DFT results

Formula & Space group & Case & Theory & Remark & Result & lab value \\
\hline
Mn$_{2}$Sn$_{2}$S$_{3}$Te & #6 & - & PBEsol & - & ΔH$_{f}$ -0.3 eV/atom & - \\
Al$_{2}$Ga$_{2}$In$_{3}$Sb$_{7}$ & #160 & - & r2SCAN & - & atomic volume 32 Å³ per atom & - \\
MnCuYGe$_{2}$ & #119 & uniaxial strain ∥ [110]: -0.75% & HSE06 & - & atomic volume 18 Å³ per atom & - \\
AlTa$_{3}$C$_{2}$ & #194 & - & LDA & - & density of electronic states g(E) within roughly 0.4 eV on either side of the Fermi level 0.199 states/eV per atom & - \\
Pt$_{4}$VMnTa$_{2}$ & #65 & - & rev-vdW-DF2 & - & density of electronic states g(E) within roughly 0.4 eV on either side of the Fermi level 0.752 states/eV per atom; spin polarization around the Fermi energy -0.56 %; maximum site-projected spin moment 2.731 μB & - \\
LuSc2AlO6 & R3 & - & mBEEF & doubtful: the cell isn't fully relaxed & m$_{e}$* 2.00 mₑ & - \\
C15 V$_{2}$Ta & - & - & r2SCAN & - & atomic volume 15 Å³ per atom & volume 15.29 Å³/atom (diffraction) \\
B1 indium nitride & - & biaxial ε$_{∥}$ = -2.4%, (110) plane & r2SCAN & - & atomic volume 12 Å³ per atom & unstrained InN (P63mc): volume 15.39 Å³/atom (diffraction) \\
BaSrScNbO6 & Cm & +0.5% biaxial strain in the (001) plane & GW (G₀W₀@HSE06) & - & theoretical bandgap 4.9 eV & - \\
AlGa$_{2}$Sc$_{2}$N$_{5}$ & #160 & - & r²SCAN+D3(BJ) & - & harmonic mean of the directional hole effective masses 0.686 mₑ & - \\
PbSr$_{4}$Se$_{5}$ & #87 & - & PBEsol & - & Debye temperature from elastic constants 244.5 K & - \\
β-Ga2Se3 & Cc & +1.5% biaxial strain in the (010) plane & PBEsol+D3 & - & strain energy 3.093 meV per atom; half-trace of the in-plane stress tensor (compression negative) 1.311 GPa & - \\